Lattice constant a: theory against experiment

Y3InC (Pm-3m). Calculations give 4.919 Å with r2SCAN meta-GGA and 4.865 Å with GGA-PBEsol. Measurements give 4.902 Å (single crystal, single-crystal diffraction).

Na5CuO2S (P4/mmm). Calculations give 4.511 Å with r2SCAN meta-GGA. Experiment gives 4.55 Å (diffraction).

zeta-Ta4C3 (R-3m). Calculations give 3.114 Å with PBE+D3(BJ), 3.134 Å with r2SCAN meta-GGA and 3.111 Å with GGA-PBEsol. Measurements give 3.116 Å (laitakarite type).

PrNi4Cd (F-43m). Calculations give 6.955 Å with GGA-PBEsol. Measurements give 7.129 Å (X-ray diffraction).

TmPdSb (F-43m). Calculations give 6.514 Å with GGA-PBEsol. Measurements give 6.473 Å (single crystal, 295 K, powder X-ray diffraction).

GdCu2Si2 (I4/mmm). Calculations give 3.958 Å with GGA-PBEsol. Experiment gives 3.999 Å (ThCr2Si2 type, powder, 300 K, X-ray diffraction) and 3.922 Å (diffraction).

TmBi2O4I (P4/mmm). Calculations give 3.872 Å with GGA-PBEsol. Measurements give 3.883 Å (diffraction).

Nb2F5 (Im-3m). Calculations give 8.197 Å with r2SCAN meta-GGA. Experiment gives 8.19 Å (X-ray diffraction).